First-principles data

Crystal	Space group	System	measured	Method	Theoretical electronic band gap [eV]
CoZn2O3	Cmc2_1, No. 36	FM spin arrangement	-	revTPSS	0.00
NbWC	P3m1	-1% uniaxial strain along [11-20]	-	vdW-DF-C09	0.00
Hg4Te3Se	P-43m	-	-	LDA	0.00
gallium-I	-	uniaxially strained by +0.8% along [010]	unstrained Ga (Cmce): band gap = 0 eV (a metal, no gap)	PBEsol	0.00
ordered WS1.5Se0.5	-	sheet	-	HSE06@PBE	2.23
LaScBr4Cl2	Pm, No. 6	-	-	HSEsol	3.57
ordered Si0.5Ge0.25Sn0.25	R3m, No. 160	uniaxially strained by -1% along [11-20]	-	PBE	0.00
Ge2PBr	-	sheet, biaxial strain ε∥ = +1%	-	optB88-vdW	1.20
HfZrS4	I-4m2	-	-	HSE06@PBE	1.30
mercury indium selenide	Aem2, No. 39	-	HgIn2Se4 (I-4): band gap = 1.58 eV (experimental column of Table 2)	PBE	0.34
Cs3InI3Br3	R3m	at 1 GPa	-	HSE06@PBE	3.25
ordered PbS0.25Se0.75	P4/mmm, No. 123	uniaxial ε_[001] = -4.5%, ε⊥ = 0	-	HSE06	0.29
ReO3-type tungsten trioxide	-	-	WO3 (P21/c): band gap = 2.7 eV (indirect)	GW (G₀W₀@PBE)	0.89
Ba6In5N	R-3c, No. 167	(11-20) plane strained biaxially by -1.2%	-	PBE+D3	0.00
α-magnesium	-	uniaxially strained by +2.25% along [11-20]	unstrained Mg (hex, P63/mmc): band gap = 0 eV (a metal, no gap)	PBEsol	0.00
Co2Ni	Cm	+3% uniaxial strain along [001]	-	r²SCAN	0.00
zinc-blende AlP	F-43m	-	band gap = 2.45 eV (300 K)	HSE06@PBE	2.31
ordered Mg0.25Cd0.75O	Cm, No. 8	-	-	HSE06	1.66
Cs2YTa2O8	P4/mmm, No. 123	-	-	r²SCAN	0.00
titanium nitride	Fm-3m, No. 225	in the InN lattice	unstrained TiN (phase not stated): band gap = 0 eV (metallic, no gap)	PBE	0.00
GaAlN2	R3m	-	-	PBE+D3(BJ)	2.55
GeBi2I2	R-3m, No. 166	-	-	r²SCAN+rVV10	0.00
B1 potassium fluoride	-	at a pressure of 2.5 GPa	KF (Fm-3m) at ambient pressure: band gap = 10.8 eV	GW (G₀W₀@PBE)	10.19
anatase titanium dioxide	-	(001) plane strained biaxially by +2%	unstrained TiO2 (anatase, I41/amd): band gap = 3.2 eV (bulk value)	B3LYP	3.71